First-principles data

rhombohedral Lu₃InAl₄O₁₂ [R3]
functional: DFT-r2SCAN
cell volume per atom: 10.1 Å3/atom

orthorhombic ordered TiTa₀.₅Nb₀.₅B₄ [Pmmm]
functional: SevenNet-0 (machine-learned potential)
cell volume per atom: 8.9 Å3/atom

orthorhombic ordered WGe₀.₅Si₁.₅ [Cmmm]
functional: PET-OMAD-S (machine-learned potential)
cell volume per atom: 13.8 Å3/atom

rhombohedral Na₂MgMn₃O₈ [R-3m]
functional: PET-OMat-S (machine-learned potential)
cell volume per atom: 11.4 Å3/atom

trigonal ordered Zn₀.₅Hg₀.₅S₀.₅Te₀.₃₇₅Se₀.₁₂₅ [P3m1]
functional: Stillinger-Weber (force field)
cell volume per atom: 26.0 Å3/atom

GaBAl2As2Sb2 [Cm]
functional: DFT-PBEsol
cell volume per atom: 22.9 Å3/atom

Ir3Pt [P63/mmc]
functional: PET-MAD-S 1.6 (machine-learned potential)
cell volume per atom: 14.6 Å3/atom

orthorhombic WIrO₄ [Cmmm]
functional: PET-OMAD-S (machine-learned potential)
cell volume per atom: 11.0 Å3/atom

rhombohedral K₄ZnAs₂ [R-3m]
functional: rev-vdW-DF2
cell volume per atom: 36.4 Å3/atom
experiment: volume 36.67 Å³/atom (293 K, diffraction)

trigonal PbAs₂O₆ [P-31m]
functional: DFT-r2SCAN
cell volume per atom: 12.7 Å3/atom

CdHgSTe [R3m]
functional: DFT-r2SCAN
cell volume per atom: 30.5 Å3/atom

trigonal ordered Sc₀.₂₅Al₀.₇₅N [P3m1]
functional: DFT-r2SCAN
cell volume per atom: 11.4 Å3/atom

In2AlAs2Sb [P3m1]
functional: DFT-PBEsol
cell volume per atom: 28.6 Å3/atom

rhombohedral GeTe
functional: DFT-PBEsol
cell volume per atom: 26.0 Å3/atom
experiment: GeTe (Fm-3m): volume 27.16 Å³/atom (diffraction)

rock-salt ScN [Fm-3m]
functional: DFT-PBEsol
cell volume per atom: 11.2 Å3/atom
experiment: volume 11.39 Å³/atom (diffraction)

K3B2Nb3O12 [P-62m]
functional: DFT-PBEsol
cell volume per atom: 13.1 Å3/atom
experiment: volume 13.29 Å³/atom (diffraction)

monoclinic CaMg₂AsN [C2/m]
functional: PET-MAD-S 1.6 (machine-learned potential)
cell volume per atom: 21.3 Å3/atom

tetragonal ordered Mo₀.₅W₀.₅FeGa₂Ge₂ [I-42m]
functional: MACE-MPA-0 (machine-learned potential)
cell volume per atom: 15.6 Å3/atom

Rh2O3(II)-type Al₂O₃
functional: rigid-ion Morse (force field)
cell volume per atom: 8.2 Å3/atom
experiment: Al2O3 (R-3c): volume 8.50 Å³/atom (diffraction)

tetragonal VNbO₄ [I4₁md]
functional: SevenNet-0 (machine-learned potential)
cell volume per atom: 11.7 Å3/atom

monoclinic Zr₅CN₄ [C2/m]
functional: DFT-PBEsol
cell volume per atom: 12.0 Å3/atom

stage-1 LiC₆
functional: PET-OMat-S (machine-learned potential)
cell volume per atom: 8.7 Å3/atom

tetragonal ordered Ni₃Ge₀.₅Si₀.₅ [P4/mmm]
functional: DFT-PBE
cell volume per atom: 11.1 Å3/atom

hexagonal BN [P-6m2]
functional: rVV10
cell volume per atom: 9.1 Å3/atom
experiment: BN (F-43m): volume 5.91 Å³/atom (diffraction)

monoclinic Co₃Ni₃Sn₄Te₂S₂ [Cm]
functional: SevenNet-l3i5 (machine-learned potential)
remark: doubtful: it relaxed to a cell whose proportions differ from the given one's by over 8%
cell volume per atom: 18.3 Å3/atom

PtNiCu2Al4 [Pmm2]
functional: MACE-MPA-0 (machine-learned potential)
remark: doubtful: it relaxed to a cell whose proportions differ from the given one's by over 8%
cell volume per atom: 13.4 Å3/atom

monoclinic ordered MgS₀.₇₅Te₀.₂₅ [Pm]
functional: DFT-PBEsol
cell volume per atom: 24.8 Å3/atom

rhombohedral FePt₂Ni [R3m]
functional: DFT-PBE
cell volume per atom: 13.8 Å3/atom

rhombohedral ScHgGaO₄ [R3m]
functional: DFT-PBEsol
cell volume per atom: 12.5 Å3/atom

TlVO3 [R-3]
functional: DFT-PBEsol
cell volume per atom: 24.1 Å3/atom

trigonal Al₂GaB₃N₃P₃ [P31m]
functional: revPBE
cell volume per atom: 12.0 Å3/atom

hexagonal NbCu [P6₃/mmc]
functional: MACE-MPA-0 (machine-learned potential)
cell volume per atom: 16.8 Å3/atom